Calculated properties

Formula	Space group	Case	Functional	Remark	Result	lab value
MgSrPO4F	C2/c	same cell size and shape as CaMgPO4F	r²SCAN	-	calculated E_gap 6.8 eV	-
YCd2	Fd-3m	-	GGA-PBEsol	without LO-TO splitting	highest-frequency Γ mode without LO–TO splitting 198 cm-1	-
ordered BaTe0.25Se0.75	R-3m	-	r²SCAN	-	cell volume per atom 38 A^3/atom	-
PtPd2Zn	Pmmm	-	r²SCAN+SOC	-	cell volume per atom 15 A^3/atom	-
Fe3Mn2	Fmmm	under 12 GPa pressure	PBEsol+DMFT	-	calculated E_gap 0.0 eV	-
ordered MgSe0.6Te0.4	Imm2	-	GGA-PBEsol	-	effective mass of electrons 0.18 m_e	-
Sn2TeS6	P-31m	-	DFT-LDA	-	hole conductivity effective mass (directional harmonic mean) 0.562 m_e	-
Al2RuTi	F-43m	-	r²SCAN	-	a 6.118 angstrom; theoretical density 5.887 g/cm^3; average nearest-neighbor distance 2.649 angstrom	-
solid hydrogen peroxide (HO)	P4_12_12	-	HSE06+D3	-	lowest zone-centre optic mode frequency (negative when imaginary) 91.86 cm-1	-
wolframite-type magnesium wolframate	P2/c	sheared by +3.38% between the [100] and [010] axes	GGA-PBEsol	without LO-TO splitting	highest-frequency Γ mode without LO–TO splitting 903 cm-1	unstrained MgWO4 (wolframite, P2/c): highest zone-centre phonon = 916.8 cm⁻¹ (single crystal, Raman scattering)
ZnCsSb	P-6m2	-	PET-OMat-S+D3(BJ) (machine-learned potential)	-	second-order elastic constant C44 10.83 GPa; Poisson's ratio (Voigt–Reuss–Hill average) 0.213; longitudinal wave velocity of the polycrystalline aggregate 3.135 km s⁻¹; vt (polycrystal) 1.892 km s⁻¹; Debye temperature ΘD from the average sound velocity 188.9 K	-
ordered Cs0.5K0.5RbTe	P-3m1	-	PBEsol+D3(BJ)	-	calculated E_gap 1.8 eV	-
BaPdNiAl	R3m	-	HSE	-	cell volume per atom 23 A^3/atom	-
Ga6Ir2CeLa	Amm2	(001) biaxial strain, ε = +2%	SOGGA	-	near-Fermi-level density of states (DOS, window half-width ≈ 0.2 eV) 0.982 states/eV per atom; ΔE vs. the undeformed cell 4.350 meV per atom; average in-plane stress (tensile positive) 1.683 GPa	-
P2SSe2	Immm	-	MACE-MPA-0 (machine-learned potential)	-	cell volume per atom 21 A^3/atom	-
dimagnesium titanate (Mg2TiO4)	Pbam	-	HSE	-	calculated E_gap 4.3 eV	-
PbNaCsF6	P312	-	SevenNet-l3i5 (machine-learned potential)	-	lowest zone-centre optic mode frequency (negative when imaginary) 49.89 cm-1	-
NbTiN2	Pmc21	-	MS1	doubtful: it includes the strain energy of another functional's geometry	formation enthalpy -1.3 eV/atom	-
Be3MgS3Se	P3m1	-	BLYP+U	-	hole conductivity effective mass (directional harmonic mean) 0.600 m_e; shear modulus (VRH average) 41.00 GPa; polycrystalline Young's modulus (Hill) 102.8 GPa; second-order elastic constant C11 125.8 GPa; second-order elastic constant C12 41.49 GPa	-
Ti2Ni2BaO7	I4/mmm	-	HSE	not the ground state	cell volume per atom 11 A^3/atom	-
ordered Cd0.5Hg0.25Zn0.25Te0.5Se0.25S0.25	Pmm2	-	r²SCAN+D3(BJ)+SOC	-	formation enthalpy -0.5 eV/atom	-
Ga3CuSb2Se2	P-4m2	same cell size and shape as CuGa3As2Se2	GGA-PBEsol	-	lowest zone-centre optic mode frequency (negative when imaginary) 11.74 cm-1	-
ordered CsNi2Se1.5S0.5	Amm2	-	SevenNet-l3i5 (machine-learned potential)	doubtful: it relaxed to a cell whose proportions differ from the given one's by over 8%	lowest zone-centre optic mode frequency (negative when imaginary) 48.72 cm-1	-
Ti3Te4	R-3m	-	rVV10	-	cell volume per atom 26 A^3/atom	-
ZnAg2GeS4	I-42m	-	PET-OMat-S (machine-learned potential)	-	formation enthalpy -0.4 eV/atom	ZnAg2GeS4 (phase not stated): formation enthalpy = -448.9 kJ/mol (298.15 K, from equilibrium with GeS, Ge and ZnS, extrapolated from about 500 K, EMF of galvanic cells)
Sr2AsCl	R-3m	-	TM	-	cell volume per atom 30 A^3/atom	-
Sc3Rb3Te4Se2	C2/m	-	vdW-DF3-opt1	doubtful: it includes the strain energy of another functional's geometry	alloy formation enthalpy from the R-3m parent compounds RbScTe2 and RbScSe2 14.21 meV per atom	-
SrIn2O4	P21/m	-	GGA-PBEsol	-	static relative permittivity 13	SrIn2O4 (Pnma): static permittivity = 12.3 (polycrystal, 96.5% dense, microwave dielectric measurement)
Cu2WV	Cmmm	same cell size and shape as VWIr2	rMS-RPBEl	-	near-Fermi-level density of states (DOS, window half-width ≈ 0.2 eV) 1.047 states/eV per atom; average Fermi velocity 2.780 10⁵ m/s	-
SnPtSeS2	C2/m	-	DFT-LDA	doubtful: it includes the strain energy of another functional's geometry	formation enthalpy -0.4 eV/atom	-
InB2P3	P3m1	-	HISS	-	calculated E_gap 0.0 eV	-
La3N2	R-3m	same cell size and shape as Y3N2	rVV10	without LO-TO splitting	highest-frequency Γ mode without LO–TO splitting 437 cm-1	-